Relaxed structures from a DFT study of interstitial Co in ZnS (F-43m)

They can include metastable forms and reference structures, such as a clean host or a free molecule. Learned potentials proposed many of the starting structures, and made any amorphous part.

A periodic cell (CoS27Zn27, charge +1, net moment 2 μB), relaxed in DD-RSH-CAM with forces of up to 0.16 eV/Å left:
55
Lattice="-8.0852 0 8.0852 0 8.0852 8.0852 -8.0852 8.0852 0" pbc="T T T"
Zn -0.001 0.003 0.004
Zn -5.388 2.701 2.701
Zn -2.7 5.388 2.703
Zn -10.769 8.083 2.688
Zn -5.395 8.087 2.692
Zn -8.081 10.772 2.689
S -4.041 4.036 4.043
S -6.731 6.725 4.04
S -9.439 9.436 4.042
Zn -8.086 8.085 5.347
Zn -8.088 2.689 5.399
Zn -2.7 2.702 5.39
Zn -5.384 5.385 5.386
Zn -2.691 8.087 5.398
Zn -10.664 5.508 5.506
Zn -5.503 10.665 5.508
S -6.73 4.034 6.734
S -4.038 6.726 6.737
S -12.133 9.432 6.733
S -9.434 12.129 6.733
S -9.369 6.795 6.806
S -6.799 9.366 6.8
Zn -8.087 5.341 8.087
Zn -10.826 8.086 8.089
Zn -5.344 8.088 8.086
Zn -13.481 10.774 8.089
Zn -8.086 10.822 8.089
Zn -2.687 10.771 8.084
Zn -10.773 13.479 8.09
S -9.44 4.031 9.443
S -12.133 6.726 9.44
S -6.803 6.798 9.367
S -14.818 9.428 9.436
S -9.374 9.367 9.379
S -4.036 9.434 9.444
S -6.732 12.129 9.441
S -9.432 14.815 9.434
S -12.132 12.126 9.48
Zn -5.508 5.512 10.666
Zn -10.669 10.671 10.669
Zn -8.086 8.086 10.828
Zn -8.089 13.481 10.776
S -9.437 6.727 12.137
S -6.731 9.433 12.136
S -12.127 9.472 12.13
S -14.778 12.12 12.128
Co -12.138 12.143 12.131
S -9.476 12.123 12.133
S -12.125 14.778 12.128
Zn -16.163 13.482 13.483
Zn -13.484 16.166 13.485
S -9.432 9.427 14.822
S -12.123 12.122 14.782
S -14.824 14.82 14.829
Zn -13.481 13.48 16.167

A periodic cell (CoS27Zn27, net moment 1 μB), relaxed in DD-RSH-CAM:
55
Lattice="-8.0852 0 8.0852 0 8.0852 8.0852 -8.0852 8.0852 0" pbc="T T T"
Zn -2.717 5.364 2.692
S -6.749 6.744 4.014
S -9.399 9.41 3.993
S -4.074 3.99 4.055
Zn -0.006 5.346 5.349
Zn -5.397 5.464 5.381
Zn -8.087 8.083 5.384
Zn -10.637 10.789 5.365
Zn -5.396 10.772 5.375
Co -5.505 2.439 5.487
S -6.747 4.137 6.74
S -9.442 6.728 6.718
S -4.03 6.743 6.735
S -6.747 9.428 6.729
S -11.94 9.451 6.737
S -9.415 12.152 6.752
Zn -8.136 5.419 8.114
Zn -2.697 5.402 8.097
Zn -10.749 8.036 8.127
Zn -5.405 8.081 8.068
Zn -13.494 10.738 8.067
Zn -8.097 10.767 8.08
S -9.453 4.015 9.43
S -12.143 6.704 9.432
S -6.737 6.724 9.423
S -14.818 9.409 9.423
S -9.455 9.437 9.435
S -4.009 9.406 9.379
S -12.143 12.121 9.412
S -6.767 12.156 9.396
S -9.431 14.837 9.42
Zn -5.38 10.789 10.611
Zn -8.064 2.687 10.746
Zn -8.151 8.031 10.725
Zn -13.472 8.086 10.773
Zn -2.715 8.067 10.782
Zn -10.783 10.812 10.777
Zn -13.453 13.489 10.778
Zn -8.113 13.482 10.772
S -6.751 9.442 11.905
S -9.455 6.702 12.121
S -12.127 9.433 12.109
S -14.809 12.111 12.097
S -9.412 12.111 12.142
S -12.175 14.862 12.16
Zn -10.792 13.485 13.433
Zn -10.796 8.083 13.452
Zn -8.065 10.712 13.488
Zn -5.523 8.059 13.571
S -9.445 9.402 14.802
S -12.117 12.112 14.788
S -14.865 14.714 14.837
Zn -8.046 8.098 16.114
Zn -10.769 10.771 16.125
Zn -13.457 13.437 16.148

A periodic cell (CoS27Zn27, charge -1), relaxed in DD-RSH-CAM with forces of up to 0.23 eV/Å left:
55
Lattice="-8.0852 0 8.0852 0 8.0852 8.0852 -8.0852 8.0852 0" pbc="T T T"
Zn -5.353 5.374 0.062
Zn -5.368 8.011 2.658
S -4.007 4.013 4.011
S -6.724 6.694 4.02
S -9.394 9.399 4.014
Zn -5.35 0.054 5.347
Zn -10.653 5.356 5.334
Zn -0.056 5.368 5.348
Zn -5.338 10.604 5.33
Zn -5.365 5.362 5.369
Zn -2.661 8.016 5.37
Zn -8.053 8.051 5.378
Zn -10.748 10.754 5.369
S -6.713 4.01 6.719
S -9.406 6.729 6.729
S -4.016 6.693 6.73
S -12.084 9.405 6.724
S -6.726 9.402 6.728
S -9.398 12.084 6.718
Zn -10.737 13.432 8.05
Zn -8.049 5.385 8.055
Zn -5.378 8.049 8.055
Zn -10.675 8.139 8.12
Zn -8.116 10.697 8.115
Zn -13.43 10.759 8.051
S -12.074 12.089 9.325
S -9.393 4.008 9.395
S -12.066 6.731 9.401
S -6.722 6.728 9.414
S -14.777 9.372 9.383
S -4.011 9.396 9.394
S -6.717 12.082 9.402
S -9.379 14.793 9.383
S -9.485 9.51 9.486
Zn -10.743 5.37 10.747
Zn -5.326 5.351 10.66
Zn -8.121 8.137 10.676
Zn -16.152 10.712 10.709
Zn -5.364 10.755 10.749
Zn -8.046 13.434 10.74
Zn -10.72 16.162 10.722
Zn -11.591 11.525 11.593
S -9.401 6.733 12.074
S -12.103 9.244 12.1
S -6.724 9.407 12.081
S -14.943 12.131 12.068
S -9.323 12.094 12.08
S -12.092 14.905 12.103
Co -13.065 12.907 13.079
Zn -8.047 10.762 13.43
S -14.739 14.745 14.739
S -9.382 9.377 14.778
S -12.073 12.135 14.951
Zn -16.107 16.117 16.105
Zn -10.707 10.714 16.154

A periodic cell (CoS27Zn27, charge -1, net moment 2 μB), relaxed in DD-RSH-CAM:
55
Lattice="-8.0852 0 8.0852 0 8.0852 8.0852 -8.0852 8.0852 0" pbc="T T T"
Zn -5.387 5.388 0.088
Zn -2.622 0.016 2.619
Zn -5.376 8.014 2.649
S -4.007 4.013 4.009
S -6.719 6.694 4.015
S -9.387 9.398 4.018
Zn -10.643 5.34 5.305
Zn -5.316 10.57 5.299
Zn -5.359 0.066 5.362
Zn -5.362 5.359 5.365
Zn -0.083 5.379 5.382
Zn -8.055 8.043 5.378
Zn -2.653 8.015 5.371
Zn -10.748 10.752 5.365
S -6.711 4.008 6.715
S -9.413 6.712 6.721
S -4.013 6.696 6.723
S -12.08 9.406 6.727
S -6.721 9.387 6.727
S -9.411 12.078 6.731
Zn -13.432 10.753 8.042
Zn -10.74 13.44 8.047
Zn -10.717 2.647 8.073
Zn -8.038 5.39 8.051
Zn -5.38 8.037 8.061
Zn -10.678 8.131 8.113
Zn -8.107 10.695 8.108
S -12.06 12.072 9.299
S -9.391 4.02 9.387
S -12.071 6.731 9.401
S -6.705 6.702 9.433
S -14.786 9.392 9.391
S -4.017 9.399 9.385
S -6.728 12.079 9.415
S -9.383 14.8 9.382
S -9.471 9.49 9.476
Zn -8.081 2.643 10.712
Zn -10.744 5.373 10.746
Zn -8.108 8.127 10.678
Zn -5.362 10.753 10.75
Zn -13.381 13.402 10.666
Zn -8.047 13.443 10.738
Zn -11.554 11.508 11.557
S -9.397 6.731 12.074
S -12.079 9.23 12.074
S -6.722 9.406 12.084
S -14.989 12.087 12.146
S -9.299 12.083 12.069
S -12.081 14.975 12.1
Co -13.035 12.972 13.056
Zn -8.04 10.756 13.433
S -9.394 9.395 14.782
S -14.761 14.767 14.759
S -12.146 12.106 14.988
Zn -16.116 16.138 16.11

A periodic cell (CoS27Zn27, charge -2, net moment 1 μB), relaxed in DD-RSH-CAM:
55
Lattice="-8.0852 0 8.0852 0 8.0852 8.0852 -8.0852 8.0852 0" pbc="T T T"
Zn -5.383 5.431 0.066
Zn -2.657 0.034 2.654
S -4.01 4.011 4.011
S -6.709 6.706 4.003
S -9.377 9.397 4.025
Zn -5.375 0.054 5.376
Zn -5.36 5.371 5.363
Zn -0.067 5.419 5.377
Zn -8.096 7.988 5.381
Zn -5.432 10.505 5.445
Zn -10.742 10.75 5.37
S -6.71 4.017 6.712
S -9.436 6.655 6.688
S -4.003 6.714 6.71
S -12.071 9.393 6.725
S -9.379 12.076 6.713
S -6.809 9.26 6.807
Zn -8.059 0.012 8.049
Zn -13.424 10.759 8.026
Zn -10.711 13.455 8.014
Zn -8.056 5.388 8.069
Zn -5.384 7.988 8.1
Zn -10.668 8.079 8.091
Zn -8.127 10.672 8.126
S -12.004 12.049 9.234
S -9.398 4 9.405
S -12.089 6.753 9.434
S -14.79 9.425 9.398
S -4.023 9.402 9.373
S -6.71 12.077 9.377
S -9.397 14.82 9.394
S -6.669 6.644 9.457
S -9.473 9.437 9.48
Zn -10.741 5.378 10.743
Zn -13.455 8.058 10.742
Zn -8.084 8.077 10.669
Zn -5.368 10.752 10.741
Zn -13.274 13.353 10.704
Zn -8.015 13.454 10.707
Zn -16.145 10.758 10.752
Zn -11.529 11.479 11.531
S -9.238 12.062 12.014
S -15.048 12.288 11.993
S -9.426 6.754 12.089
S -12.114 9.258 12.101
S -6.722 9.397 12.075
S -12.103 14.989 12.114
Co -13.033 12.749 13.05
Zn -10.687 13.376 13.288
Zn -10.749 8.063 13.443
Zn -8.028 10.763 13.425
S -9.405 9.428 14.783
S -14.803 14.815 14.796
S -11.962 12.334 15.059
Zn -10.75 10.767 16.141

A periodic cell (CoS27Zn27, charge -3), relaxed in DD-RSH-CAM with forces of up to 0.12 eV/Å left:
55
Lattice="-8.0852 0 8.0852 0 8.0852 8.0852 -8.0852 8.0852 0" pbc="T T T"
Zn -5.5 5.465 0.07
Zn -8.026 5.425 2.625
Zn -2.666 0.09 2.672
S -4.017 4.011 4.016
S -6.704 6.737 4.013
S -9.361 9.448 4.032
Zn -5.308 10.467 5.324
Zn -5.361 5.378 5.364
Zn -8.112 8.01 5.394
Zn -10.752 10.746 5.393
Zn -0.067 5.45 5.484
S -9.448 6.592 6.648
S -6.703 4.011 6.704
S -4.01 6.738 6.709
S -12.083 9.349 6.707
S -6.738 9.308 6.749
S -9.419 12.086 6.75
Zn -2.629 5.418 8.028
Zn -10.669 8.033 8.05
Zn -13.391 10.761 8.008
Zn -8.111 0.161 8.099
Zn -8.053 5.389 8.063
Zn -5.39 8.006 8.124
Zn -8.099 10.687 8.1
S -11.926 12.009 9.168
S -9.415 4.03 9.419
S -12.108 6.731 9.401
S -9.409 9.358 9.411
S -4.022 9.447 9.365
S -14.79 9.527 9.448
S -6.75 12.089 9.422
S -9.401 14.887 9.398
S -6.637 6.584 9.465
Zn -8.047 8.033 10.668
Zn -13.474 8.057 10.7
Zn -5.392 10.745 10.748
Zn -13.227 13.25 10.738
Zn -10.759 5.399 10.756
Zn -16.095 10.905 10.859
Zn -11.515 11.446 11.525
S -9.165 12.024 11.932
S -12.035 9.168 12.029
S -9.399 6.728 12.104
S -6.706 9.35 12.084
S -12.063 14.998 12.073
S -14.982 12.178 12.344
Co -12.921 12.611 12.945
Zn -10.723 13.256 13.243
Zn -8.009 10.763 13.389
Zn -13.438 16.124 13.437
Zn -10.704 8.056 13.466
S -9.456 9.532 14.782
S -14.883 14.937 14.872
S -12.346 12.195 14.998
Zn -10.86 10.909 16.094

A periodic cell (CoS27Zn27, charge -3, net moment 2 μB), relaxed in DD-RSH-CAM with forces of up to 0.12 eV/Å left:
55
Lattice="-8.0852 0 8.0852 0 8.0852 8.0852 -8.0852 8.0852 0" pbc="T T T"
Zn -5.408 5.402 0.082
Zn -8.009 5.401 2.64
Zn -10.696 8.096 2.629
S -4.014 4.002 4.023
S -6.709 6.732 4.027
S -9.387 9.397 4.021
Zn -5.348 0.049 5.356
Zn -5.36 5.376 5.367
Zn -0.071 5.384 5.404
Zn -8.083 8.042 5.405
Zn -5.343 10.646 5.371
Zn -10.736 10.743 5.377
S -6.7 4.005 6.7
S -9.435 6.653 6.702
S -4.013 6.731 6.71
S -12.079 9.396 6.726
S -9.414 12.08 6.742
S -6.747 9.365 6.761
Zn -8.054 5.357 8.045
Zn -2.638 5.397 8.019
Zn -13.422 10.757 8.034
Zn -5.387 8.043 8.08
Zn -10.673 8.097 8.085
Zn -8.128 10.685 8.128
S -12.002 12.061 9.226
S -9.401 4.008 9.409
S -12.075 6.73 9.41
S -6.716 6.677 9.407
S -14.784 9.412 9.392
S -4.008 9.396 9.395
S -6.732 12.078 9.416
S -9.368 14.819 9.373
S -9.487 9.449 9.485
Zn -13.367 13.374 10.645
Zn -13.449 8.05 10.734
Zn -8.089 8.099 10.671
Zn -16.153 10.733 10.743
Zn -5.366 10.746 10.741
Zn -10.751 5.364 10.753
Zn -11.558 11.558 11.543
S -9.222 12.06 11.993
S -9.399 6.722 12.077
S -12.106 9.274 12.1
S -6.716 9.39 12.077
S -12.036 15.035 12.12
S -15.041 11.981 12.281
Co -13 13.005 12.963
Zn -10.731 8.048 13.439
Zn -8.028 10.756 13.416
Zn -10.656 13.331 13.35
S -9.402 9.424 14.775
S -14.77 14.79 14.768
S -12.235 12.063 15.023
Zn -8.031 8.075 16.1
Zn -10.747 10.751 16.152

A periodic cell (CoS27Zn27, charge -3, net moment 2 μB), relaxed in DD-RSH-CAM:
55
Lattice="-8.0852 0 8.0852 0 8.0852 8.0852 -8.0852 8.0852 0" pbc="T T T"
Zn -5.385 5.436 0.069
Zn -2.657 0.022 2.654
S -4.007 4.009 4.011
S -6.71 6.708 4.009
S -9.384 9.398 4.022
Zn -5.384 0.055 5.383
Zn -8.024 2.674 5.351
Zn -5.359 5.37 5.365
Zn -0.069 5.425 5.378
Zn -8.099 7.998 5.378
Zn -5.403 10.509 5.421
Zn -10.739 10.75 5.375
S -6.71 4.022 6.713
S -9.434 6.659 6.69
S -4.007 6.715 6.712
S -12.075 9.395 6.725
S -9.377 12.078 6.715
S -6.794 9.271 6.793
Zn -13.435 10.755 8.024
Zn -10.712 13.457 8.013
Zn -8.058 5.383 8.071
Zn -5.379 7.998 8.103
Zn -10.668 8.089 8.088
Zn -8.124 10.671 8.119
S -12.009 12.046 9.234
S -9.403 4.002 9.409
S -12.083 6.759 9.429
S -14.792 9.419 9.397
S -4.021 9.404 9.382
S -6.714 12.078 9.374
S -9.402 14.806 9.401
S -6.673 6.651 9.454
S -9.478 9.448 9.483
Zn -10.743 5.379 10.743
Zn -13.467 8.05 10.733
Zn -8.083 8.088 10.668
Zn -16.147 10.754 10.747
Zn -5.371 10.755 10.739
Zn -13.28 13.357 10.699
Zn -8.013 13.457 10.707
Zn -11.535 11.479 11.537
S -9.236 12.059 12.017
S -15.048 12.281 12
S -9.424 6.759 12.083
S -12.097 9.236 12.084
S -6.723 9.4 12.076
S -12.111 14.991 12.122
Co -13.029 12.765 13.047
Zn -10.683 13.377 13.292
Zn -10.74 8.055 13.457
S -9.403 9.425 14.785
S -14.798 14.804 14.792
S -11.97 12.325 15.06
Zn -8.061 8.078 16.135
Zn -10.747 10.762 16.145

A periodic cell (CoS27Zn27, charge -1, net moment 2 μB), relaxed in DD-RSH-CAM:
55
Lattice="-8.0852 0 8.0852 0 8.0852 8.0852 -8.0852 8.0852 0" pbc="T T T"
Zn -5.394 5.381 0.075
Zn -2.613 0.049 2.608
Zn -8.023 5.385 2.637
S -4.015 4.008 4.018
S -6.711 6.717 4.015
S -9.378 9.407 4.02
Zn -5.359 0.069 5.364
Zn -5.364 5.369 5.364
Zn -0.069 5.371 5.387
Zn -8.08 8.024 5.383
Zn -5.4 10.554 5.381
Zn -10.751 10.749 5.371
S -6.71 4.014 6.712
S -9.434 6.673 6.71
S -4.013 6.714 6.712
S -12.078 9.399 6.731
S -9.407 12.075 6.73
S -6.771 9.341 6.78
Zn -13.432 10.754 8.033
Zn -10.725 13.463 8.025
Zn -8.04 5.383 8.055
Zn -5.382 8.013 8.087
Zn -10.684 8.102 8.106
Zn -8.138 10.689 8.139
S -12.025 12.059 9.257
S -9.403 4.023 9.395
S -12.089 6.726 9.41
S -14.787 9.406 9.389
S -4.022 9.41 9.376
S -6.73 12.076 9.411
S -9.377 14.815 9.375
S -6.692 6.661 9.457
S -9.48 9.445 9.489
Zn -8.077 2.659 10.719
Zn -13.45 8.048 10.74
Zn -8.099 8.095 10.688
Zn -13.303 13.387 10.659
Zn -10.759 5.373 10.757
Zn -5.37 10.751 10.753
Zn -11.519 11.526 11.527
S -9.252 12.073 12.032
S -9.408 6.721 12.09
S -12.12 9.299 12.116
S -6.725 9.398 12.081
S -12.067 15.024 12.089
S -14.963 12.056 12.184
Co -12.999 12.983 13.032
Zn -10.624 13.419 13.308
Zn -10.745 8.046 13.445
Zn -8.03 10.756 13.432
S -9.395 9.41 14.779
S -14.763 14.773 14.76
S -12.189 12.076 14.963
Zn -16.116 16.152 16.106
Zn -10.728 10.746 16.15

A periodic cell (CoS27Zn27, net moment 1 μB), relaxed in HSE06 with forces of up to 0.14 eV/Å left:
55
Lattice="-8.0852 0 8.0852 0 8.0852 8.0852 -8.0852 8.0852 0" pbc="T T T"
S -4.049 4.072 4.031
S -6.746 6.752 4.011
S -9.44 9.437 4.02
Zn -2.688 2.707 5.373
Zn -5.387 5.45 5.369
Zn -0.005 5.367 5.373
Zn -8.091 8.097 5.365
Co -5.518 2.212 5.493
S -6.73 4.095 6.715
S -9.427 6.731 6.716
S -4.027 6.752 6.73
S -6.743 9.424 6.726
S -9.435 12.127 6.726
S -12.038 9.436 6.782
Zn -5.391 2.7 8.082
Zn -8.11 5.406 8.091
Zn -2.693 5.395 8.072
Zn -10.754 8.04 8.106
Zn -5.384 8.097 8.073
Zn -8.087 10.785 8.069
Zn -5.391 13.454 8.072
S -9.44 4.038 9.424
S -12.142 6.724 9.421
S -6.734 6.73 9.41
S -14.829 9.437 9.415
S -9.431 9.421 9.411
S -4.037 9.436 9.423
S -12.125 12.125 9.416
S -6.742 12.127 9.419
S -9.434 14.828 9.418
Zn -8.131 8.036 10.73
Zn -8.086 2.693 10.764
Zn -10.777 5.408 10.756
Zn -5.397 5.376 10.752
Zn -13.48 8.103 10.757
Zn -2.701 8.094 10.768
Zn -10.774 10.78 10.756
Zn -5.392 10.789 10.756
Zn -8.089 13.48 10.759
S -6.802 9.429 12.015
S -9.44 6.722 12.127
S -12.122 9.433 12.106
S -14.82 12.116 12.109
S -9.431 12.124 12.109
S -12.115 14.78 12.098
Zn -10.774 8.104 13.463
Zn -13.477 10.773 13.46
Zn -8.097 10.784 13.456
Zn -10.771 13.462 13.463
Zn -13.482 16.018 13.456
S -9.431 9.438 14.813
S -12.125 12.116 14.804
S -14.843 14.768 14.825
Zn -8.08 8.094 16.147
Zn -10.782 10.778 16.153

A periodic cell (CoS27Zn27, charge +1, net moment 2 μB), relaxed in HSE06:
55
Lattice="-8.0852 0 8.0852 0 8.0852 8.0852 -8.0852 8.0852 0" pbc="T T T"
Zn -8.084 5.4 2.694
Zn -5.398 8.082 2.696
S -4.045 4.041 4.032
S -6.736 6.73 4.043
S -9.435 9.426 4.034
Zn -2.697 2.697 5.349
Zn -5.39 5.392 5.386
Zn -8.084 8.085 5.38
Zn -13.373 8.197 5.495
Zn -8.19 13.374 5.49
S -6.744 4.045 6.732
S -9.427 6.729 6.728
S -4.046 6.738 6.733
S -6.734 9.421 6.731
S -12.075 9.469 6.787
S -9.472 12.078 6.779
Zn -5.431 2.697 8.08
Zn -8.097 5.382 8.088
Zn -2.698 5.425 8.083
Zn -10.775 8.04 8.087
Zn -5.381 8.094 8.089
Zn -8.043 10.779 8.083
Zn -5.385 13.465 8.085
S -9.435 4.032 9.429
S -12.132 6.729 9.436
S -14.827 9.428 9.432
S -4.036 9.43 9.427
S -9.479 9.476 9.385
S -12.087 12.075 9.389
S -6.736 12.124 9.44
S -9.434 14.825 9.429
S -6.739 6.732 9.464
Zn -8.189 8.188 10.675
Zn -13.372 13.374 10.673
Zn -8.092 2.701 10.774
Zn -10.774 5.383 10.769
Zn -2.705 8.09 10.773
Zn -10.78 10.781 10.82
Zn -5.38 10.772 10.77
S -9.396 6.736 12.125
Co -6.73 6.739 12.135
S -12.133 9.422 12.126
S -6.743 9.392 12.125
S -9.422 12.125 12.127
S -14.817 12.163 12.128
S -12.169 14.814 12.134
Zn -10.778 8.095 13.483
Zn -13.467 10.781 13.482
Zn -8.095 10.776 13.486
Zn -10.78 13.463 13.48
S -9.434 9.426 14.825
S -12.131 12.126 14.819
S -14.817 14.815 14.779
Zn -8.091 8.092 16.163
Zn -10.783 10.783 16.164

A periodic cell (CoS27Zn27, net moment 1 μB), relaxed in DD-RSH-CAM with forces of up to 0.11 eV/Å left:
55
Lattice="-8.0852 0 8.0852 0 8.0852 8.0852 -8.0852 8.0852 0" pbc="T T T"
Zn -2.708 5.366 2.683
S -6.746 6.746 4.017
S -9.401 9.417 4.002
S -4.067 4.004 4.05
Zn -0.009 5.334 5.344
Zn -5.398 5.449 5.38
Zn -8.086 8.086 5.384
Zn -10.64 10.812 5.367
Zn -5.395 10.77 5.376
Co -5.501 2.316 5.483
S -6.734 4.076 6.72
S -9.431 6.716 6.715
S -4.033 6.745 6.73
S -6.748 9.432 6.73
S -11.896 9.525 6.808
S -9.413 12.161 6.758
Zn -8.112 5.39 8.091
Zn -2.692 5.414 8.095
Zn -10.746 8.024 8.118
Zn -5.403 8.084 8.067
Zn -13.45 10.762 8.096
Zn -8.101 10.77 8.087
Zn -5.366 13.424 8.07
S -9.441 4.011 9.421
S -12.14 6.703 9.427
S -6.732 6.713 9.413
S -14.807 9.412 9.406
S -9.449 9.424 9.432
S -4.018 9.416 9.384
S -12.128 12.148 9.435
S -6.772 12.164 9.398
S -9.444 14.861 9.43
Zn -5.383 10.809 10.623
Zn -8.141 8.018 10.723
Zn -16.147 10.761 10.741
Zn -13.472 8.086 10.768
Zn -2.728 8.084 10.796
Zn -10.782 10.796 10.768
Zn -13.458 13.493 10.791
Zn -8.113 13.498 10.762
S -6.823 9.514 11.875
S -9.449 6.698 12.12
S -12.127 9.429 12.109
S -14.811 12.102 12.094
S -9.446 12.146 12.117
S -12.187 14.871 12.169
Zn -8.107 10.754 13.435
Zn -10.808 13.493 13.439
Zn -10.787 8.083 13.452
Zn -13.625 16.092 13.595
S -9.425 9.409 14.79
S -12.113 12.104 14.793
S -14.887 14.674 14.861
Zn -8.051 8.089 16.118
Zn -10.762 10.76 16.126

A periodic cell (CoS27Zn27, charge -1), relaxed in DD-RSH-CAM:
55
Lattice="-8.0852 0 8.0852 0 8.0852 8.0852 -8.0852 8.0852 0" pbc="T T T"
S -4.012 4.006 4.012
S -6.713 6.681 4.007
S -9.393 9.388 4.009
Zn -10.588 5.418 5.344
Zn -5.352 0.024 5.354
Zn -5.367 5.352 5.371
Zn -8.071 8.014 5.353
Zn -10.746 10.748 5.36
Zn -5.536 10.595 5.535
S -6.729 4.022 6.731
S -4.008 6.688 6.717
S -12.081 9.403 6.717
S -9.365 12.069 6.687
S -9.398 6.776 6.77
S -6.842 9.278 6.836
Zn -13.446 10.746 8.035
Zn -10.706 13.424 8.008
Zn -13.407 5.375 8.089
Zn -8.075 5.383 8.088
Zn -5.356 8.021 8.072
Zn -10.699 8.156 8.158
Zn -8.158 10.69 8.159
S -12.086 12.107 9.298
S -9.407 3.995 9.415
S -12.083 6.738 9.427
S -6.753 6.772 9.415
S -14.778 9.37 9.381
S -4.003 9.391 9.392
S -6.684 12.071 9.364
S -9.377 14.774 9.374
S -9.56 9.555 9.564
Zn -5.334 5.402 10.603
Zn -10.746 5.372 10.75
Zn -8.152 8.157 10.7
Zn -16.143 10.704 10.708
Zn -5.359 10.749 10.744
Zn -8.01 13.424 10.702
Zn -10.717 16.144 10.716
Zn -13.442 8.039 10.76
Zn -11.419 11.356 11.421
S -14.957 12.262 11.886
S -9.424 6.742 12.086
S -6.713 9.406 12.086
S -9.298 12.116 12.091
S -12.089 14.864 12.098
S -12.21 9.313 12.203
Co -13.021 12.781 13.03
Zn -8.092 5.372 13.406
Zn -10.764 8.045 13.439
Zn -8.037 10.75 13.446
S -9.381 9.371 14.778
S -14.758 14.762 14.757
S -11.871 12.279 14.961
Zn -10.704 10.712 16.143
Zn -16.109 16.113 16.107

A periodic cell (CoS27Zn27, atomic moments summing to 1.1 μB), relaxed in r2SCAN with forces of up to 0.16 eV/Å left:
55
Lattice="-8.0852 0 8.0852 0 8.0852 8.0852 -8.0852 8.0852 0" pbc="T T T"
Zn -0.012 0.035 0.039
Zn -5.411 5.418 0.048
Zn -2.665 2.67 0.052
Zn -5.391 2.701 2.709
Zn -8.084 5.386 2.703
Zn -2.693 5.393 2.711
Zn -10.761 8.099 2.701
Zn -5.402 8.062 2.702
Zn -8.095 10.764 2.701
S -4.046 4.043 4.059
S -6.746 6.722 4.056
S -9.43 9.424 4.072
Zn -5.409 0.057 5.425
Zn -8.087 2.699 5.404
Zn -2.695 2.708 5.404
Zn -10.746 5.372 5.389
Zn -5.396 5.391 5.405
Zn -0.031 5.43 5.435
Zn -8.089 8.071 5.41
Zn -2.689 8.066 5.418
Zn -5.351 10.631 5.374
S -9.44 6.723 6.749
S -6.743 4.034 6.755
S -4.044 6.724 6.758
S -12.119 9.444 6.766
S -6.74 9.406 6.757
S -9.44 12.124 6.761
Zn -8.086 5.393 8.1
Zn -10.782 8.083 8.099
Zn -5.395 8.072 8.107
Zn -13.474 10.79 8.099
Zn -8.084 10.785 8.092
Zn -10.779 13.476 8.1
S -9.43 9.427 9.438
S -12.115 12.116 9.439
S -9.424 4.036 9.458
S -12.123 6.739 9.457
S -6.74 6.724 9.457
S -14.816 9.437 9.46
S -4.049 9.419 9.454
S -6.746 12.117 9.453
S -9.436 14.821 9.454
Zn -8.091 8.088 10.792
Zn -10.784 10.78 10.798
Zn -13.462 13.459 10.762
S -9.438 6.74 12.142
S -12.096 9.357 12.11
S -6.753 9.439 12.136
S -9.42 12.115 12.13
S -14.915 12.155 12.152
S -12.158 14.878 12.16
Co -13.178 12.99 13.237
S -9.439 9.431 14.841
S -14.837 14.862 14.862
S -12.127 12.13 14.953
